When a (0001) slab of trigonal MoSnSi (P3₂12) (film 7.0 angstroms in thickness) is calculated with HSE03, the work function φ is 4.29 eV.
We ran DFT-LDA on a neutral Te-on-Sb antisite in GeSb2Te4 (R-3m) (28-atom cell) and found that its density of electronic states g(E) within roughly 0.4 eV on either side of the Fermi level is 0.446 states/eV per atom.
When a neutral C interstitial in Si4Ge3C (P-43m) (32-atom cell, from the pure elements) is calculated with MACE-MPA-0 (machine-learned potential), the formation enthalpy is 1.33 eV.
When monoclinic NbMoS₄ (Cm) is calculated with PBE+D3(BJ), the formation enthalpy is -1.10 eV atom⁻¹.
When tetragonal K₂MgH₂F₂ (I4/mmm) is calculated with SevenNet-l3i5 (machine-learned potential), the isotropic shear modulus μ (Hill approximation) is 20.57 GPa, the Young's modulus (Voigt–Reuss–Hill average) is 47.83 GPa, the c11 is 73.10 GPa, the c12 is 17.45 GPa, the c13 is 7.84 GPa and the c33 is 27.27 GPa.
We ran RPBE on substitutional Ga on the Si site in tetragonal WSi₂ (biaxial ε∥ = -0.5% on (001), 25% Ga) and found that its density of electronic states g(E) within roughly 0.4 eV on either side of the Fermi level is 0.283 states/eV per atom.
We ran GGA-PBEsol on a (110) slab of zinc blende Si₀.₅Ge₀.₅ (F-43m) (slab thickness 11.9 Å, H-passivated) and found that its E_vac − E_VBM is 4.47 eV.
We ran PBE+D3(BJ) on a nanosheet of rhombohedral Bi₂Te₂S (R-3m) (1 monolayer) and found that its computed band gap Eg is 0.97 eV. Measurements on bulk Bi2Te2S (R-3m) find a band gap of 0.22 eV (polycrystal, from the Seebeck coefficient against temperature).
When TiPdSi2 (Pmc21) is calculated with DFT-LDA, the density of electronic states g(E) within roughly 0.2 eV on either side of the Fermi level is 0.435 states/eV per atom.
We ran GGA-PBEsol on a (100) slab of tetragonal La₂Rh₂Cd (P4/mbm) (film 7.6 angstroms in thickness) and found that its mean nearest-neighbour (NN) spacing is 2.687 Å, its film thickness t from the outermost nuclear positions is 6.605 Å and its minimum interatomic distance is 2.647 Å.
When substitutional I on the Se site in rhombohedral InGaSSe (R3m) (1 in every 7 substituted) is calculated with DFT-LDA (remark: doubtful: it includes the strain energy of another functional's geometry), the energy of substitution is 1.16 eV.
When a nanosheet of CrWMo₂As₄I₄ is calculated with DFT-LDA (remark: doubtful: the cell and its end members may not have kept one structure), the mixing energy relative to isostructural WMoAs₂I₂ and CrMoAs₂I₂ sheets is 7.026 meV/atom.
We ran GGA-PBE on Zn2InAl2GaO8 (Cm) and found that its V/N is 11.1 Å3/atom.
When Hf5ZrAl2N2 (Cm) is calculated with GGA-PBEsol, the mean bond length at the Al site for 8-fold coordination is 2.861 Å.
When a neutral Se vacancy (site 2 of 7) in trigonal ordered WSe₁.₇₅Te₀.₂₅ (P3m1) (36-atom simulation cell) is calculated with HSE06@PBE, the computed largest Eg near the Fermi energy is 0.946 eV and the computed energy of the lowest unoccupied state relative to the highest occupied state is 0.946 eV.
When In2GaTe2Se (P3m1) is calculated with r²SCAN, the density of electronic states g(E) within roughly 0.4 eV on either side of the Fermi level is 0.377 states/eV per atom.
We ran HSEsol on a nanosheet of monoclinic SnPtSe₄ (C2/m) (2 monolayers) and found that its E_vac − E_VBM is 6.01 eV.
When a (0001) slab of D019 Fe₃Ge (film 4.2 angstroms in thickness) is calculated with DFT-LDA, the magnetic moment per atom is 1.52 μB/atom.
We ran DFT-LDA on substitutional Cd on the Ga site (site 2 of 3) in rhombohedral ordered In₀.₅Ga₁.₅O₃ (R3) (1 in every 12 substituted) and found that its energy of substitution is 4.12 eV.
When a neutral Te vacancy (next to 1 Mo and 2 W) in WMo3Se3S3Te2 (Pm) (24-atom cell, from the pure elements) is calculated with PBE+D3(BJ), the formation enthalpy is 2.33 eV.
We ran PBE+D3(BJ) on a (110) slab of chalcopyrite-type ZnGeP₂ (film 7.8 angstroms in thickness) and found that its E_vac − E_CBM is 4.61 eV. In the lab, ZnGeP2 (I-42d) shows an electron affinity of 3.58 eV.
We ran DFT-LDA on a (001) slab of karrooite (MgTi₂O₅) (film 10.1 angstroms in thickness) (remark: doubtful: it includes the strain energy of another functional's geometry) and found that its specific surface energy is 1.58 J m-2.
When a (110) slab of tetragonal TiTaNbC₃ (I4mm) (film 6.7 angstroms in thickness) is calculated with GGA-PBE, the specific surface energy is 1.48 J m-2.
When HfZrS4 (Cmmm) is calculated with SevenNet-0 (machine-learned potential), the formation enthalpy is -1.45 eV atom⁻¹.
When the (100) surface of Ga2AlSb3 (Imm2) (8.7 Å film) is calculated with PBE+D3(BJ), the E_vac − E_VBM is 4.63 eV.
We ran GGA-PBEsol on substitutional Al on the Hg site (site 2 of 3) in trigonal Cd₃Hg₃S₅Se (P3m1) (1 in every 9 substituted) and found that its energy of substitution is -1.59 eV.
When a (010) slab of orthorhombic TaWO₄ (Cmmm) (film 10.6 angstroms in thickness) is calculated with GGA-PBE, the computed band gap Eg is 0.00 eV.
When a nanosheet of monoclinic NbWS₃Se (C2/m) (2 monolayers) is calculated with vdW-DF-C09, the density of electronic states g(E) within roughly 0.2 eV on either side of the Fermi level is 0.559 states/eV per atom.
When a (010) slab of monoclinic ordered Hf₀.₅Ti₀.₅O₂ (P2₁/m) (film 5.5 angstroms in thickness) is calculated with WC, the E_vac − E_CBM is 3.67 eV.
We ran GGA-PBEsol on orthorhombic TiNiSi₂ (Pmmn) (remark: without LO-TO splitting) and found that its ω_max(Γ) is 439 cm⁻¹.
When a (111) slab of cubic CeSn₃ (Pm-3m) (film 8.2 angstroms in thickness) is calculated with GGA-PBE, the mean nearest-neighbour (NN) spacing is 3.277 Å, the film thickness t from the outermost nuclear positions is 5.618 Å and the minimum interatomic distance is 3.194 Å.
We ran TPSS on a (010) slab of monoclinic Pb₂SnS₃ (P2₁/m) (film 4.2 angstroms in thickness) (remark: doubtful: it includes the strain energy of another functional's geometry) and found that its specific surface energy is 0.16 J m-2.